| crystal | space group | system | measured | functional | remark | average volume per atom [Å³/atom] |
|---|---|---|---|---|---|---|
| BePbZnCdS4 | I-4 | - | - | PBEsol | - | 21.5 |
| Ba2HFCl2 | P-4m2 | - | - | r2SCAN+rVV10 | - | 22.8 |
| AlBN2 | R3m | at 3 GPa | - | SevenNet-l3i5 (machine-learned potential) | - | 8.2 |
| Zr4Ta3TiGe4 | I-42m | - | - | LDA | - | 17.6 |
| Ni2GeSb | P-6m2 | - | - | TM | - | 15.1 |
| CaAl2Se4 | I422 | - | - | r2SCAN | - | 25.4 |
| In3GaP2Sb2 | C2 | (100) in-plane biaxial strain of +2% | - | r2SCAN | - | 29.0 |
| BaMg2O3 | Immm | -2.25% biaxial strain in the (010) plane | - | r2SCAN | - | 12.8 |
| Pb2Sn2SeSTe2 | P2/m | - | - | LDA | - | 28.1 |
| Ga4PAs3 | P-43m | - | - | SOGGA | - | 21.8 |
| YPd6Al | P4/mmm | - | - | MACE-MPA-0 (machine-learned potential) | - | 16.5 |
| Ti2CoAl3 | R-3m | pressurized to 4 GPa | - | LDA | - | 13.7 |
| MgZn5CdTe7 | Cm | - | - | r2SCAN+rVV10 | - | 29.7 |
| GeSiCSn | Cc | - | - | r2SCAN | - | 17.9 |
| Mg2Sb2S4BrCl | Cm | - | - | PET-OMAD-S (machine-learned potential) | - | 22.3 |
| Hf3Si2 | P4/mbm | (110) in-plane biaxial strain of -3% | - | HSE06 | - | 17.4 |
| Ba3CaTe4 | Cmmm | (001) in-plane biaxial strain of +2% | - | PBEsol | - | 40.1 |
| ZrTiGe2O8 | Immm | pressurized to 10 GPa | - | LDA | - | 9.8 |
| Ga3Al2N5 | I-4m2 | pressurized to 4 GPa | - | mBEEF | - | 10.7 |
| Sb2Al3P5 | I-4m2 | pressurized to 3 GPa | - | LDA | - | 21.8 |
| PtAgCu2 | Cmmm | - | - | HSE06 | - | 14.1 |
| Ta2AlC | Cm | - | - | r2SCAN | - | 14.3 |
| Mo2Ni | I4/mcm | - | - | r2SCAN | - | 13.9 |
| Cs2BaCd2Se4 | C2/m | +1.2% uniaxial strain along [100] | - | r2SCAN | - | 36.1 |
| FeN2 | Pnnm | - | - | r2SCAN | doubtful: it relaxed to a cell whose proportions differ from the given one's by over 8% | 8.1 |
| CoCu5 | P4/mmm | under uniaxial strain of +2.25% in the [001] direction | - | HSE06 | - | 12.2 |
| HgZn2SSe2 | P3m1 | - | - | MS-B86bl | - | 24.2 |
| W2Ag2CuAl3 | P4mm | - | - | PBEsol | - | 15.0 |
| Sr2SeF2 | I4/mmm | - | - | LDA | - | 19.5 |
| Hg2SnGeP4 | I-4 | - | - | HISS | - | 23.4 |
| Be2Sn2PAs3 | C2 | (001) in-plane biaxial strain of +3% | - | r2SCAN | - | 22.5 |
| monoclinic BaBiO3 | C2/m | - | volume = 16.51 Å³/atom (diffraction) | r2SCAN | - | 16.6 |